DFT (r2SCAN) predicts that the (110) facet of Ti₂Rh₆B (space group Fm-3m) has an E_vac − E_F of 4.32 eV.
r2SCAN+U gives the (11-1) facet of Y₇GaCr₈Te₈O₄₈ (space group P-1) (remark: may be polar) a γ_surf of 1.26 J/m2.
DFT (r2SCAN) gives CrFe4 (space group Fmmm) a V/N of 11.5 Å3/atom.
DFT (r2SCAN) gives LaAg (space group Pnma) a signed spin polarisation of the current (majority +, minority −) of 0.00 %, a minimum plasma frequency over all directions of 2.13 eV, an ω_p (maximum over directions) of 2.56 eV, a ρλ of 31.2 10⁻¹⁶ Ω m², a resistivity–mean free path product along the most favorable axis of 29.4 10⁻¹⁶ Ω m² and a ρ × λ (worst-case axis) of 32.3 10⁻¹⁶ Ω m².
DD-r2SCANH predicts that wadeite-type K₂TiSi₃O₉ has an E_g^dir − E_g (DD-r2SCANH) of 0.00 eV.
hybrid DFT (HSE06) predicts that 2H-tungsten disulfide has a computed E_g^dir of 2.28 eV and a computed band gap with SOC of 1.47 eV. In experiments on it, the smallest direct gap is 1.97 eV (roughly, as the A exciton's energy, at an unstated temperature, by spectroscopic ellipsometry, on exfoliated multilayer flakes) and the band gap is 1.3 eV (approximate).
r2SCAN+U predicts that FePdF₆ (space group R-3) has a shear modulus of 29 GPa and a Young's modulus of elasticity of 69 GPa.
DFT (r2SCAN) predicts that Cu2ZnO4 (space group I41/amd) has a shear modulus of 40 GPa and a Young's modulus of elasticity of 105 GPa.
DFT (r2SCAN) gives Ti3Ru4Si (space group R-3m) an elongation ratio of the Wulff shape of 1, an equilibrium morphology flatness of 1, a Wulff-averaged surface energy of 2.86 J/m2, a formation energy at a particle size of 5 nm of -0.582 eV atom⁻¹ and an equilibrium morphology sphericity of 0.96.
r2SCAN+rVV10 predicts that V_S⁰ in LaBiS₃ (space group Pnma) has a change in net magnetic moment per vacancy of 0.00 μ_B.
r2SCAN+rVV10 predicts that the (20-1) facet of WTe₁₆Se₇O₅₆ (space group Cm) has a γ_surf of 0.36 J/m2.
hybrid DFT (HSE06) predicts that Hg₃SiS₂F₆ (space group P-3m1) has a computed E_g^dir of 4.80 eV and a computed band gap with SOC of 4.42 eV.
HSE06+D3 gives InSiTe₃ (space group R-3) a computed bandgap energy of 1.18 eV.
r2SCAN+rVV10 gives CsLuZnS₃ (space group Cmcm) a heat of formation of -1.76 eV atom⁻¹.
DFT (r2SCAN) gives Pd₆Al₅ (space group Immm) a bulk elastic modulus of 152 GPa.
DFT (r2SCAN) predicts that the (101) facet of La₂Au₃Ge (space group Fmmm) has a γ_surf of 1.05 J/m2.
r2SCAN+rVV10 predicts that the (001) facet of Ca₂SiO₄ (dicalcium silicate) (space group Imma) (remark: about 0.6 eV less on a face of like energy) has an electron affinity χ from a semilocal functional of 1.85 eV and an ionisation energy I at the semilocal level of 6.26 eV.
hybrid DFT (HSE06) gives SrWN₃ (space group C2/c) a computed E_g^dir of 2.12 eV and a computed band gap with SOC of 2.10 eV.
DFT (r2SCAN) predicts that the (110) facet of RuB₂ (ruthenium diboride) (space group Pmmn) has a ΔE_ads of undissociated H₂O at the r²SCAN level of -0.55 eV.
DFT (r2SCAN) predicts that Cu₂HfSn (space group P6₃/mmc) has a ρ of 10.63 g/cm³, a formation energy ΔE_cp relative to the most competing phases of -3 meV atom⁻¹, an E_coh of 4.57 eV atom⁻¹ and a N(E_F) of 0.20 per eV per atom.
DFT (r2SCAN) gives a neutral O vacancy in delafossite CuScO2 (space group R-3m) (O-rich) a ΔE_f of 5.67 eV.
DFT (r2SCAN) gives Cd₂Ti₃O₈ (space group C2/m) a self-trapped hole (STH) level above E_v of 1.32 eV, a STH binding energy of 0.43 eV and a STH level depth on oxygen of 1.32 eV.
DFT (r2SCAN) predicts that Ru₃Ga (space group P4/mmm) has an energy cost of the most favourable interchange of two atoms of different species of 0.41 eV.
hybrid DFT (HSE06) gives Bi₁₄Te₁₃S₈ (space group R3) a computed E_g^dir of 0.79 eV.